How well do first-principles methods describe Th6Mn23 (Fm-3m)?

### Volume
| source | value | notes |
|---|---|---|
| r²SCAN | 18.33 Å³/atom | calculated |
| measured | 16.93 Å³/atom | diffraction |